## triclinic AuPbSnI7 (P1, triclinic)
PET-OMAD-S (machine-learned potential) results
E_f: -0.52 eV/atom

## BaCl2 (P-62m)
optB88-vdW results
E_f: -2.92 eV/atom
observed: BaCl2 (Pnma): formation enthalpy = -858.5 kJ/mol (298 K, experimental value from the JANAF tables)

## monoclinic ordered MoSi0.5Ge0.5 (P2/m, monoclinic)
optB88-vdW results
remark: doubtful: it includes the strain energy of another functional's geometry
E_f: 0.17 eV/atom

## tetragonal NbAlPb2O6 (P4/mmm, tetragonal)
BEEF-vdW results
E_f: -2.20 eV/atom